rhombohedral CsIrF6 in R-3m, +0.75% [0001] uniaxial strain by PBEsol+SOC -> magnetization M 0.14 μ_B/atom
rhombohedral Si7C5Ge2 in R3m by r2SCAN -> theoretical electronic band gap 0.00 eV
AlB2-type hafnium diboride by WC -> average volume per atom 9.8 Å3/atom [measured: volume 9.90 Å³/atom (diffraction)]
orthorhombic CsRbLi2Br4 in Imm2, [100]–[010] shear strain: +2.4% by r2SCAN+D3(BJ) -> theoretical electronic band gap 4.95 eV
C3H3BrN2S3 in P21/m by HSE06+D3(BJ) -> formation energy per atom 0.12 eV per atom
trigonal TiNb3SSe7 in P3m1 by HSE06+D3(BJ) -> electronic density of states near the Fermi level (within about 0.4 eV) 0.416 states/eV per atom
rhombohedral carbon dioxide in R-3m by SevenNet-0+D3(BJ) (machine-learned potential) -> average volume per atom 14.3 Å3/atom [measured: CO2 (Pa-3): volume 14.82 Å³/atom (150 K, diffraction)]
rhombohedral NaCu3S2 in R-3m by PET-OMat-S (machine-learned potential) -> softest optical mode frequency at q = 0 (negative if unstable) 40.42 cm-1
tetragonal WCu2Al in P4/mmm by HSE06 -> single-crystal elastic constant C13 150.6 GPa, single-crystal elastic constant C33 201.4 GPa, single-crystal elastic constant C44 154.4 GPa, VRH Poisson's ratio 0.284, longitudinal acoustic velocity (polycrystalline average) 5.366 km/s, speed of sound (shear waves, polycrystal) 2.949 km/s
trigonal In4NAs3 in P3m1, +3% [0001] uniaxial strain by HSE06 -> average volume per atom 25.3 Å3/atom
orthorhombic Cd3Be2Te5 in Imm2 by PET-OMat-S (machine-learned potential) -> formation energy per atom -0.39 eV per atom
ordered Hf0.75Ti0.25S2, freestanding sheet, isotropic in-plane strain of +3% by PBEsol -> electron affinity 5.60 eV